Computed values

Q: What does PBEsol give for NiSiGe (space group P4/nmm) (1/1 superlattice)?
A: The formation enthalpy is -0.33 eV atom⁻¹.

Task: estimate the WC result for LaYMgGa (space group P4mm) (remark: doubtful: it includes the strain energy of another functional's geometry).
Answer: formation enthalpy -0.34 eV atom⁻¹

Task: estimate the r2SCAN+rVV10 result for HfZrNi2Cu2Al2 (space group P-3m1) (2/2 superlattice).
Answer: formation enthalpy -0.52 eV atom⁻¹

Task: estimate the MACE-MPA-0+D3(BJ) (machine-learned potential) result for BaLaNO (space group R3m).
Answer: formation enthalpy -2.08 eV atom⁻¹

Q: What does r2SCAN give for Sc2Ni8ZnAu (space group P-4m2) (1/1 superlattice)?
A: The formation enthalpy is -0.39 eV atom⁻¹.

Q: What does optB86b-vdW give for Au6CuPdIn2 (space group P3m1) (1 + 1 superlattice) (remark: doubtful: it includes the strain energy of another functional's geometry)?
A: The formation enthalpy is -0.02 eV atom⁻¹.

Q: What does TM give for Rb2Pb2AsBi (space group P3m1)?
A: The formation enthalpy is -0.25 eV atom⁻¹.

Q: What does PBEsol give for USi2 (space group I41/amd)?
A: The formation enthalpy is -0.31 eV atom⁻¹.
Measurements on USi2 (I41/amd) find a formation enthalpy of -131 kJ/mol, or -0.451 eV/atom (direct-reaction calorimetry).